Computed values

r²SCAN, of the electrons alone, at long wavelengths run on Hg₂PCl₂ (C2/m) finished: refractive index n = 2.516, optical birefringence = 0.137
DFT (r2SCAN) run on K2NiF4-type HfSr₂O₄(001) surface finished: valence band maximum below the vacuum level = 4.52 eV
DFT (r2SCAN) run on Bi₅Rb₄Te₁₀ (R3̄m) finished: average volume per atom = 38.5 A^3/atom
DFT (r2SCAN) run on Ga₃IrMg (Pm3̄m) finished: net spin moment = 0.00 Bohr magnetons per atom
DFT (r2SCAN) run on CuNi₂Ba₂N₂(010) surface (Cmce) finished: E_surf = 0.59 J/m^2
PBEsol run on Si: silicon with 1 As and 1 Sb added, and 3 Si removed, in charge state −1, structure 33726e finished: E − E_start = 0.23 eV
DFT (r2SCAN) run on Ga₃Ni₂(101̄0) surface (P3̄m1), non-spin-polarized finished: E_surf = 1.53 J/m^2
PET-MAD (on structures that it relaxed, not DFT) run on ordered Hf₀.₅Ti₀.₅NiP(120) surface (Pmn2₁) finished: MLIP activation barrier E_a for NH₃ dissociation from the gas phase at MLIP-optimized geometries = 0.00 eV, dissociation barrier of adsorbed NH₃ (MLIP, on MLIP-relaxed structures) = 1.04 eV
HSE06 defect energies with PBEsol spin-orbit shift run on GaSe with an InSe content of 30% and cadmium doping of 10^16.15 cm⁻³, for a growth temperature of 510 °C and an anion share of 1 finished: E_A − E_V = 0.221 eV
DFT (r2SCAN) run on HfMgSc (P3̄m1) finished: D_calc = 5.86 g/cm^3, signed distance to the hull of all other phases (positive above) = 37 meV atom⁻¹, cohesive energy E_c = 4.02 eV per atom, total DOS at the Fermi energy = 0.91 per eV per atom
DFT (r2SCAN) run on AgCa₂Si(001) surface (Imma) finished: E_surf = 0.52 J/m^2
r²SCAN run on crystal of GeO₂ with indium doping of 10^15 per cm³, thermally annealed at 750 °C following 1050 °C growth at anion share 1 under hydrogen at 10^0 bar (remark: hydrogen from H2 or its compound with the anion, whichever gives it the lower chemical potential) finished: E_F(300 K) = 0.275 eV, E_A − E_V = 0.112 eV
r²SCAN+rVV10 run on Ce(NH2)N (P-1), no spin finished: average volume per atom = 10.3 A^3/atom
evGW0 from r²SCAN run on cubic double perovskite strontium aluminum niobate finished: minimum direct band gap (evGW0) = 5.43 eV
r²SCAN+rVV10 run on TlTh₂C₂Te₂(100) surface (P2₁/c), another termination finished: E_surf = 0.61 J/m^2
DFT-PBE run on Heusler InCu₂La finished: average volume per atom = 20.6 A^3/atom; vs experiment: volume = 20.14 Å³/atom (diffraction)
r²SCAN+rVV10 run on PtLaH(111) surface (Cmcm) finished: E_surf = 1.00 J/m^2
DFT (r2SCAN) run on CuNiY (Imm2) finished: D_calc = 6.89 g/cm^3, signed distance to the hull of all other phases (positive above) = 31 meV atom⁻¹, cohesive energy E_c = 4.50 eV per atom, total DOS at the Fermi energy = 0.55 per eV per atom
r²SCAN+rVV10 run on scandium oxysulfide (P3̄m1) finished: average volume per atom = 13.4 A^3/atom; vs experiment: Sc2O2S (P63/mmc): volume = 13.43 Å³/atom (diffraction)
r²SCAN+rVV10 run on cubic lanthanum trihydride(111) surface, another termination finished: E_surf = 1.21 J/m^2
DFT (r2SCAN) run on CsPbTeF7 (Pmn21) finished: r2SCAN-calculated ε_inf = 2.53
DFT (r2SCAN) run on delafossite AgCoO2 (R-3m) finished: K_0 = 188 GPa
r²SCAN run on SnS with 10^19.58 sodium dopant atoms per cubic centimetre, synthesized at 520 °C with the anion share set to 1 (remark: in holes, at the solubility limit) finished: log₁₀(doping limit/cm⁻³) = 20.51
r²SCAN+rVV10 run on PtSbS(100) surface (P2₁3) finished: E_surf = 0.58 J/m^2
r²SCAN+rVV10 run on Y₂BaSe₄ (Pnma) finished: average volume per atom = 28.7 A^3/atom
r²SCAN+rVV10 run on HgLu₂S₄(101) surface (Pnma) finished: valence band maximum below the vacuum level = 5.55 eV
DFT (r2SCAN) run on GdScO3 (Pnma) finished: calculated smallest direct gap = 4.62 eV
DFT (r2SCAN) run on PdSrP(001) surface (P2₁/c) finished: E_surf = 0.76 J/m^2
DFT (r2SCAN) run on tetragonal yttrium oxychloride, face: (0 0 1) finished: proportion of the equilibrium crystal habit covered by {001} faces = 68 %
r²SCAN with spin-orbit coupling run on AlTlO₂ (R32) finished: spin splitting at the top of the valence band with the r2SCAN meta-GGA = 0.000 meV, Rashba parameter at the VBM (r2SCAN) = 0.00 eV Å, spin splitting at the bottom of the conduction band with the r2SCAN meta-GGA = 92 meV, valley splitting at the valence band maximum (r2SCAN) = 0.000 meV
DFT (r2SCAN) run on Cu₃AcLu₂Si₃ (P6̄m2) finished: calculated bandgap = 0.00 eV
DFT-PBE run on Cr₂ThGe₂C (P4/mmm) finished: D_calc = 9.11 g/cm^3, signed distance to the hull of all other phases (positive above) = -8 meV atom⁻¹, cohesive energy E_c = 5.35 eV per atom, total DOS at the Fermi energy = 0.59 per eV per atom